compound & symmetry & system & theory & remark & result & experimental value \\
\hline
CeCu2SiGe & I4mm & - & PBEsol & - & net spin moment 0.05 μ_B/atom & - \\
2H-Si$_{0.5}$Ge$_{0.5}$ & - & -1.6% biaxial strain in the (0001) plane & PBE & - & V/N 21.5 Å³ per atom & - \\
Sc5Ga2N7 & R-3m & +0.5% biaxial strain in the (0001) plane & PBE & - & hole eff. mass (directional harmonic avg.) 0.652 m₀; energy relative to the unstrained structure 0.727 meV/atom; mean biaxial stress (tension positive) 2.327 GPa & - \\
ordered Sn$_{0.5}$Si$_{0.5}$O$_2$ & Cmmm & +2.4% biaxial strain in the (001) plane & PBE & - & energy relative to the unstrained structure 12.46 meV/atom; mean biaxial stress (tension positive) 8.079 GPa & - \\
CuSe (copper monoselenide) & P6$_3$mc & - & MACE-MPA-0 (machine-learned potential) & - & total-energy difference E − E_P63/mmc 3.55 meV/atom & - \\
Co$_2$B (dicobalt boride) & I4/mcm & +3% biaxial strain in the (001) plane, other dimensions held & PBE & - & avg. NN distance r$_{NN}$ 2.159 Å; min. B–1NN distance 2.127 Å; maximum first-shell bond length around boron 2.174 Å & - \\
Ge2SSe & Pmn21 & -1% biaxial strain in the (010) plane & PBE0@PBE & - & calculated direct gap E$_g$,dir 2.203 eV & unstrained Ge2SSe (alloy, Pnma): smallest direct gap = 1.38 eV (polarised absorption and photoreflectance) \\
alpha-sodium metaaluminate & - & -1.2% biaxial strain in the (0001) plane & PBEsol & doubtful & hole eff. mass (directional harmonic avg.) 1.036 m₀ & - \\
15R-zinc sulphide & R3m & -3% biaxial strain in the (0001) plane & Stillinger-Weber (force field) & - & V/N 19.3 Å³ per atom & unstrained ZnS (15-layer polytype, R3m): volume = 19.85 Å³/atom (diffraction) \\
Ba$_2$SrSn$_3$O$_9$ & P4/mmm & - & rSCAN & - & V/N 13.8 Å³ per atom & - \\
β-hafnium nitride chloride & - & +2.4% biaxial strain in the (0001) plane, other dimensions held & PBE+D3(BJ) & - & lowest q = 0 optical phonon frequency ν$_{opt}$ (minus sign if imaginary) 106.2 cm-1; ⟨ε$_∞$⟩ 4.992 & - \\
In$_2$SbCl & Pmn2$_1$ & - & PBEsol & - & maximum first-shell bond length around indium 3.206 Å & - \\
Sn2Ge2S4TeSe3 & - & sheet, +1.6% biaxial strain in its plane & PBEsol & doubtful: the k-mesh, or the interpolation on it, may be too coarse & workfunction 5.76 eV & - \\
Na$_4$FeO$_3$ & Cc & +2% uniaxial strain along [001] & r2SCAN & - & length of lattice vector a 10.85 Å; lattice parameter b 5.724 Å; c lattice constant 8.355 Å; mass density 2.753 g/cc; avg. NN distance r$_{NN}$ 2.078 Å; min. Fe–1NN distance 1.859 Å & Na4FeO3 (Cc): a = 10.967, b = 5.82, c = 8.224 Å (diffraction, on the paper's own axes); unstrained Na4FeO3 (Cc): density = 2.75 g/cm³ (single crystal) \\
Hf$_3$CN$_2$ & Immm & on the lattice of Nb3CN2 & revPBE & - & electronic density of states near the Fermi level (within about 0.2 eV) 0.235 states/eV per atom & - \\
rutile stannic oxide & P4$_2$/mnm & - & PET-MAD-S 1.6 (machine-learned potential) & - & lowest q = 0 optical phonon frequency ν$_{opt}$ (minus sign if imaginary) 115.7 cm-1 & - \\
Al$_2$GeO$_5$ & Pnma & on the lattice of Al2SiO5 & PBEsol & - & avg. NN distance r$_{NN}$ 1.739 Å; avg. NN distance at the Ge site (4 neighbors) 1.736 Å & - \\
GeBi$_2$Sb$_2$S$_7$ & P3m1 & - & vdW-DF-cx & - & calculated energy gap 0.50 eV & - \\
ordered Ge$_{0.75}$Si$_{0.25}$ & P3m1 & - & GFN1-xTB (tight binding) & without LO-TO splitting & maximum zone-center phonon frequency (no LO-TO splitting) 324 cm-1 & - \\
ZrTe$_2$ (zirconium ditelluride) & P$\bar{3}$m1 & +2% biaxial strain in the (0001) plane, other dimensions held & PBE+D3(BJ) & - & avg. NN distance r$_{NN}$ 2.896 Å; min. Te–1NN distance 2.896 Å; maximum first-shell bond length around tellurium 2.896 Å & - \\
BaPbZr$_2$O$_6$ & Pmm2 & +1% uniaxial strain along [010], other dimensions held & HSE06@PBE & - & calculated direct gap E$_g$,dir 4.936 eV & - \\
LiPbN & P4$_2$/mmc & at 4.5 GPa & PET-MAD-S 1.6 (machine-learned potential) & - & lowest q = 0 optical phonon frequency ν$_{opt}$ (minus sign if imaginary) -171.8 cm-1 & - \\
In3GaTe4 & I422 & +3% biaxial strain in the (001) plane & PBE & - & out-of-plane strain normal to (001) -1.281 % & - \\
BaAl$_4$ & I4/mmm & - & optB86b-vdW & - & calculated energy gap 0.00 eV & - \\
Zn$_2$PbAs & Pm & - & MACE-MPA-0 (machine-learned potential) & doubtful & bulk modulus B$_0$ 48 GPa & - \\
HfNbTi$_2$O$_8$ & Cm & -1.6% biaxial strain in the (100) plane & r2SCAN & - & calculated energy gap 0.00 eV & - \\
Ag$_2$TaNbO$_6$ & P4/mmm & - & SevenNet-0 (machine-learned potential) & - & lowest q = 0 optical phonon frequency ν$_{opt}$ (minus sign if imaginary) -140.8 cm-1 & - \\
forsterite (Mg2SiO4) & Pnma & +1.5% uniaxial strain along [100] & r2SCAN & - & hole eff. mass (directional harmonic avg.) 2.214 m₀; energy relative to the unstrained structure 1.131 meV/atom; uniaxial tensile stress (negative in compression) 2.638 GPa & - \\
ScAlO$_3$ (scandium aluminate) & R$\bar{3}$c & - & HSE06+D3(BJ) & - & calculated energy gap 5.76 eV & - \\
Sn$_2$Ge$_2$Se$_3$Te & P4/mmm & - & SevenNet-0 (machine-learned potential) & - & heat of formation -0.27 eV/atom & - \\
B$_2$NP & P3m1 & - & r2SCAN & without LO-TO splitting & maximum zone-center phonon frequency (no LO-TO splitting) 968 cm-1 & - \\
Ni$_6$InAs & P4/mmm & - & MACE-MPA-0 (machine-learned potential) & - & shear modulus (VRH average) 68.23 GPa; Hill-averaged Young's modulus 181.1 GPa; second-order elastic constant C$_{11}$ 232.1 GPa; second-order elastic constant C$_{12}$ 141.1 GPa; second-order elastic constant C$_{13}$ 144.4 GPa; second-order elastic constant C$_{33}$ 244.9 GPa & - \\